Computed values

crystal	symmetry	system	method	remark	result	experiment
AgLiSe	Cmme	-	DFT (PBEsol)	-	mean electronic dielectric constant ε∞ 6.262; long-wavelength refractive index n∞ averaged over polarisation directions 2.502	-
BaSr2La3N3O3	Cm	-	DFT (r2SCAN)	-	mean electronic dielectric constant ε∞ 5.569; long-wavelength refractive index n∞ averaged over polarisation directions 2.360	-
Ag3Cs2NaRb2S4	Fmm2	in the Cs2Rb2K3NaS4 lattice	r²SCAN+D3(BJ)-ATM	-	mean electronic dielectric constant ε∞ 4.340; long-wavelength refractive index n∞ averaged over polarisation directions 2.083	-
RbAuH2I4	I222	on the lattice of RbAgH2I4	DFT (PBEsol)	-	mean electronic dielectric constant ε∞ 4.678; long-wavelength refractive index n∞ averaged over polarisation directions 2.163	-
strontium orthovanadate	R-3m	-	DFT (r2SCAN)	-	mean electronic dielectric constant ε∞ 3.590; long-wavelength refractive index n∞ averaged over polarisation directions 1.895; optical birefringence (extraordinary minus ordinary) 0.012	-
SrGeF6	Fm-3m	-	DFT (PBEsol)	-	mean electronic dielectric constant ε∞ 1.876; long-wavelength refractive index n∞ averaged over polarisation directions 1.370; optical birefringence (extraordinary minus ordinary) 0.000; wavenumber of the lowest-lying optical phonon at the Brillouin zone centre (negative if imaginary) -30.29 cm⁻¹	-
BeMg3SeTe3	Cm	-	r²SCAN+D3(BJ)	-	mean electronic dielectric constant ε∞ 5.301; long-wavelength refractive index n∞ averaged over polarisation directions 2.303	-
N2SeTh2	P-3m1	uniaxial ε_[1-100] = +2%, ε⊥ = 0	AK13	-	mean electronic dielectric constant ε∞ 7.072; long-wavelength refractive index n∞ averaged over polarisation directions 2.659	-
Bi6Mg4O13	Amm2	-	DFT (r2SCAN)	-	mean electronic dielectric constant ε∞ 4.835; long-wavelength refractive index n∞ averaged over polarisation directions 2.199	-
selenium dioxide	Fdd2	-	DFT (PBEsol)	-	mean electronic dielectric constant ε∞ 5.157; long-wavelength refractive index n∞ averaged over polarisation directions 2.271	SeO2 (P42/mbc): refractive index 1.76 (at 589 nm)
Bi2ClInTe4	C2/m	-	DFT (r2SCAN)	doubtful	mean electronic dielectric constant ε∞ 12.91; long-wavelength refractive index n∞ averaged over polarisation directions 3.593	-
HgKRbTe	I-4m2	-	DFT (PBEsol)	-	mean electronic dielectric constant ε∞ 6.765; long-wavelength refractive index n∞ averaged over polarisation directions 2.601; optical birefringence (extraordinary minus ordinary) -0.003	-
CsRbLi2Zn2O4	C222	-	DFT (PBEsol)	-	mean electronic dielectric constant ε∞ 3.774; long-wavelength refractive index n∞ averaged over polarisation directions 1.943	-
AsCdK4P	R3m	-	DFT (PBEsol)	doubtful	mean electronic dielectric constant ε∞ 5.191; long-wavelength refractive index n∞ averaged over polarisation directions 2.278	-
Ba4ClFN2	R-3m	-	DFT (r2SCAN)	doubtful	mean electronic dielectric constant ε∞ 4.775; long-wavelength refractive index n∞ averaged over polarisation directions 2.185	-
LaBiO2Se	I4mm	-	DFT (r2SCAN)	doubtful: two programs disagree under PBEsol	mean electronic dielectric constant ε∞ 7.629; long-wavelength refractive index n∞ averaged over polarisation directions 2.762	-
Br5IRb2Zr	I4mm	-	DFT (PBEsol)	-	mean electronic dielectric constant ε∞ 3.827; long-wavelength refractive index n∞ averaged over polarisation directions 1.956; optical birefringence (extraordinary minus ordinary) 0.045	-
GaInSe3	Cc	-	DFT (PBEsol)	doubtful	mean electronic dielectric constant ε∞ 8.467; long-wavelength refractive index n∞ averaged over polarisation directions 2.910	-
CsH2KO2	P1	-	DFT (PBEsol)	-	mean electronic dielectric constant ε∞ 2.806; long-wavelength refractive index n∞ averaged over polarisation directions 1.675	-
Ca2CdTe6Zn3	P3m1	-	DFT (PBEsol)	doubtful	mean electronic dielectric constant ε∞ 7.321; long-wavelength refractive index n∞ averaged over polarisation directions 2.706	-
KNaMg2As2	P4mm	-	DFT (PBEsol)	doubtful	mean electronic dielectric constant ε∞ 7.882; long-wavelength refractive index n∞ averaged over polarisation directions 2.807	-
Cu2O2Sr	I41/amd	-	r²SCAN+D4	doubtful: the differences between the cells may be largely numerical noise or rounding	mean electronic dielectric constant ε∞ 5.588	-
RbBr	P63/mmc	-	DFT (PBEsol)	-	mean electronic dielectric constant ε∞ 2.596; long-wavelength refractive index n∞ averaged over polarisation directions 1.611; optical birefringence (extraordinary minus ordinary) 0.036	RbBr (Fm-3m): refractive index 1.553 (powder, at 589 nm, grain immersion in white light); RbBr (NaCl structure, Fm-3m): electronic permittivity 2.33 (square of refractive index)
Ba2HgO2Cl2	C2/m	-	r²SCAN+D3(BJ)	-	mean electronic dielectric constant ε∞ 3.372; long-wavelength refractive index n∞ averaged over polarisation directions 1.836	-